Calculated properties

monoclinic C1 Mg1 N2 (space group C2/m); DFT (r2SCAN); V/N: 11 Å³/atom
tetragonal Al1 Au1 Pt2 (space group P4/mmm); hybrid DFT (HSE06); N(E) within ~0.2 eV of EF: 0.115 states/eV per atom; shear modulus (VRH average): 86.86 GPa; E_Hill: 229.4 GPa; elastic tensor component C11: 300.9 GPa; elastic tensor component C12: 146.2 GPa; elastic tensor component C13: 181.9 GPa
monoclinic Br5 In1 K2 (space group C2); hybrid DFT (HSE06); calculated E_gap: 4.0 eV
ZrS3 (space group P21/m), +2.25% uniaxial strain along [100], other dimensions held; HSE06+D3(BJ); calculated smallest direct gap: 2.003 eV; energy difference ΔE with respect to the unstrained lattice: 3.494 meV per atom; uniaxial normal stress (compression negative): 2.575 GPa; vs lab value: unstrained ZrS3 (ZrSe3 type, P21/m): smallest direct gap = 2.57 eV (single crystal, E perpendicular to b, optical absorption)
monoclinic Lu1 O4 Y1 (space group C2/m); DFT (r2SCAN); theoretical density: 7.262 g/cm3; average nearest-neighbour interatomic distance: 1.969 Å; cell parameter a: 13.32 Å; unit cell dimension b: 3.653 Å; cell length c: 6.757 Å; conventional-cell β: 114.2 °
NaICl2 (space group P63/mmc); DFT (r2SCAN); cell parameter a: 4.361 Å; cell length c: 15.59 Å; theoretical density: 2.856 g/cm3; average nearest-neighbour interatomic distance: 2.643 Å
triclinic Ag1 Hg2 I5 (space group P1); AM05+U; electron effective mass: 0.37 m0
orthorhombic Ga1 Mo1 Nb1 Sc1 (space group Cmm2); PET-OMAD-S (machine-learned potential); Γ-point frequency of the computational cell's topmost phonon branch: 257.4 cm⁻¹
cubic Cu1 In1 Sn1 (space group F-43m); DFT (PBEsol); bulk elastic modulus: 73 GPa
BaCuSn (space group P-6m2); DFT (PBEsol) (remark: without LO-TO splitting); highest Γ-point phonon frequency: 189 cm⁻¹
wurtzite-derived Mg2PN3, +1% (100) biaxial strain; PET-OMat-S (machine-learned potential); V/N: 11 Å³/atom; vs lab value: unstrained Mg2PN3 (Cmc21): volume = 10.87 Å³/atom (diffraction)
tetragonal Gd1 O1 Sn1 (space group P4/nmm); MACE-MPA-0 (machine-learned potential); shear modulus (VRH average): 29.36 GPa; E_Hill: 77.74 GPa; elastic tensor component C11: 113.7 GPa; elastic tensor component C12: 54.77 GPa; elastic tensor component C13: 48.13 GPa; elastic tensor component C33: 133.3 GPa
rhombohedral Hg3 Mg1 Se1 Te3 (space group R3m), +1.6% (0001) biaxial strain, out-of-plane dimension fixed; PET-OMat-S (machine-learned potential) (remark: without LO-TO splitting); highest Γ-point phonon frequency: 239 cm⁻¹
orthorhombic Ca1 Nb1 O3 (space group Imma); DFT (r2SCAN); calculated E_gap: 0.0 eV
rhombohedral Ru3 Si4 W1 (space group R3), shear strain of +0.75% between the [11-20] and [1-100] directions; GAM; N(E) within ~0.2 eV of EF: 0.534 states/eV per atom; energy difference ΔE with respect to the unstrained lattice: 0.356 meV per atom; shear stress τ: 1.156 GPa
monoclinic As2 Mo1 (space group C2/m), +0.8% (001) biaxial strain; r²SCAN+SOC; calculated E_gap: 0.0 eV; vs lab value: unstrained As2 Mo1 (C2/m): band gap = 0 eV (a metal, no gap)